A neutral S monovacancy in La4Te3S [No. 166] (32-atom cell, chemical potentials of the pure elements) was studied in r²SCAN, where its defect formation energy equals 5.4 eV.
Within MS-B86bl, CdZnS2 [No. 119] is found to have a calculated widest gap near the Fermi level of 1.767 eV and a calculated gap between filled and empty levels of 1.767 eV.
The (100) face of IrGe [No. 62] (11.1 Å slab) was studied in LDA (remark: doubtful), where its density of states within about 0.2 eV of the Fermi level equals 0.545 states/eV per atom.
Within r²SCAN, the (110) face of Zr2NbRh [No. 123] (9.3 Å slab) is found to have a density of states within about 0.2 eV of the Fermi level of 0.966 states/eV per atom.
Within r²SCAN, Cl substituting for C in Mo4InGeC2 [P-6m2] (1 in 8) is found to have a lattice constant a of 3.179 Å, a lattice constant c of 13.23 Å, a mean distance from the doped site to its 6 nearest neighbours of 2.559 Å and a change in volume per atom of 3.655 %.
Within rVV10, substitutional In on the Sn site in Ga2SnI6 [No. 146] (1/4 substitution) is found to have a net spin moment of the cell of 0.999 μB and a largest spin moment on one atom of 0.257 μB.
The (11-20) face of BaReF6 [No. 166] (7.5 Å slab) was studied in r²SCAN, where its ionization energy equals 6.1 eV.
Within LDA, substitutional O on the N site in ScZrN2 [No. 166] (1/14 substitution) (remark: doubtful: it includes the strain energy of another functional's geometry) is found to have a substitution energy of -2.1 eV.
Within LDA, a (100) thin film of RbCuF3 (t ≈ 12 Å, outermost F atoms replaced with Cl) is found to have a work function of 6.9 eV.
Within vdW-DF-cx, La4SOSe4 [No. 38] (remark: doubtful: it includes the strain energy of another functional's geometry) is found to have an energy of mixing from La2SSe2 and La2OSe2 in the Cmcm structure of -24.46 meV/atom.
Within r2SCAN+D3(BJ), a nanosheet of 12H-CdI2 [No. 164] (1-layer slab) is found to have a cleavage energy of 0.2 J/m2.
Within HSE12s, ScCoGe [No. 189] is found to have a density of states within about 0.2 eV of the Fermi level of 0.234 states/eV per atom.
Within HSE06, the (110) face of MnRhCoZn [No. 216] (4.1 Å slab) is found to have a calculated band gap of 0.0 eV.
Within r²SCAN, the (110) face of chalcopyrite-ordered Ga2AsSb (4.2 Å slab) is found to have an ionization energy of 5.2 eV.
Within BLYP, MgScAg10 [Imm2] (remark: doubtful: it includes the strain energy of another functional's geometry) is found to have an energy of formation of -0.1 eV/atom.
Ru2CoNi2Al5 [No. 123] was studied in r²SCAN, where its calculated band gap equals 0.0 eV.
A neutral Rh vacancy in Y2HfRh2 [P4/mbm] (30-atom cell) was studied in mBEEF, where its density of states within about 0.4 eV of the Fermi level equals 0.783 states/eV per atom.
Within PET-OMAD-S (machine-learned potential), Sc15Mo3N16F2 [C2] (middle pair) is found to have an interaction energy of the pair (negative for attraction) of 0.812 eV.
Within PBEsol, LaCo2Ga5 [No. 71] is found to have an energy of formation of -0.5 eV/atom.
Within HSE06, the (110) surface of Rb3As2 [C2/c] (18.9 Å film) (remark: doubtful: it includes the strain energy of another functional's geometry) is found to have a surface energy of 0.2 J/m2.
Within r2SCANh, substitutional Sb on the P site in Zn2PN3 [No. 36] (12.5% Sb doping) (remark: doubtful: the cell isn't fully relaxed) is found to have a calculated widest gap near the Fermi level of 3.383 eV and a calculated gap between filled and empty levels of 3.383 eV. In experiments on undoped Zn2PN3 (Cmc21), the band gap is 3.7 eV (powder, diffuse reflectance).
Within r²SCAN, a neutral N vacancy (next to 1 Cr, 4 Nb and 1 Ti) in Cr2Ti2NbN5 [I4mm] (50-atom cell) (remark: not the ground state) is found to have a density of states within about 0.4 eV of the Fermi level of 0.334 states/eV per atom, a spin polarisation near the Fermi level of -3.38 % and a largest spin moment on one atom of 2.544 μB.
The (001) face of Hf2Sn [No. 139] (19.2 Å slab) was studied in PBEsol, where its density of states within about 0.2 eV of the Fermi level equals 1.026 states/eV per atom.
Within PBEsol, Ag substituting for Cu in CaNi3CuB [P6/mmm] (1 in 6) is found to have a density of states within about 0.4 eV of the Fermi level of 0.376 states/eV per atom.